First-principles data

Compound  Symmetry  System  Functional  Remark  Result  measured
Si  #11  under an applied pressure of 4 GPa  modified Tersoff (force field)  -  volume per atom 19.8 Å3/atom  Si (Fd-3m) at ambient pressure: volume = 20.02 Å³/atom (298 K, diffraction)
Pb3SnS2Se2  Cmmm  at 4 GPa  DFT (PBEsol)  -  volume per atom 24.9 Å3/atom  -
Zn<sub>2</sub>Zr<sub>6</sub>P  #189  -  DFT (PBEsol)  without LO-TO splitting  highest Γ-point phonon frequency 370 cm^-1  -
TaAuZn2  Fm-3m  -  WC  -  volume per atom 15.4 Å3/atom  -